Simulation summary

NaInSe2 (R-3m) by HSEsol -> computed bandgap energy 1.83 eV
beta-Na2S2 by BLYP -> computed bandgap energy 1.11 eV
FeOCl (Pmmn), structure optimized with r2SCAN+rVV10+U by B3LYP (remark: it relaxed far from the starting structure) -> computed bandgap energy 2.89 eV [measured: band gap 1.9 eV]
BaHgSe2 (Pmc21), on the r2SCAN+rVV10 structure by QSGW -> computed bandgap energy 2.15 eV [measured: band gap 1.56 eV (optical diffuse reflectance spectroscopy)]
Rb2ZrF6 (P-3m1) by DFT-PBE -> computed bandgap energy 6.91 eV
tetragonal AgGaS2 by r2SCANh -> computed bandgap energy 2.26 eV [measured: band gap 2.56 eV]
α-Zn3P2, with r2SCAN cell and atomic positions by an optimally tuned hybrid with spin-orbit coupling -> computed bandgap energy 1.18 eV [measured: band gap 1.5 eV]
2H-WSe2 by r2SCANh -> computed bandgap energy 1.80 eV [measured: band gap 1.2 eV (indirect)]
Li2ZnGe (F-43m) by PBE0 -> computed bandgap energy 0.93 eV
zinc-blende InAs (F-43m), on the r2SCAN+rVV10 structure by r2SCAN with spin-orbit coupling -> computed bandgap energy 0.00 eV [measured: band gap 0.36 eV (300 K)]
K3SmAs2S8 (C2/c), on the r2SCAN+rVV10 structure by PBE0 (remark: 4f levels left out) -> computed bandgap energy 3.48 eV [measured: band gap 2.2 eV (UV/vis/NIR spectroscopy)]
rhombohedral perovskite CsGeCl3, cell and ions relaxed in r2SCAN+rVV10 by r2SCANh -> computed bandgap energy 2.51 eV
CsLaP4O12 (P21), with r2SCAN cell and atomic positions by PBE0 -> computed bandgap energy 7.94 eV
perovskite KCuF3 (I4/mcm) by PBE0 -> computed bandgap energy 5.38 eV
rhombohedral CsGeBr3 (R3m), on the r2SCAN+rVV10 structure by r2SCAN0 -> computed bandgap energy 2.30 eV
KOs2O6 (Fd-3m) by DFT-PBE -> computed bandgap energy 0.00 eV [measured: band gap 0 eV (β-pyrochlore, a metal, no gap)]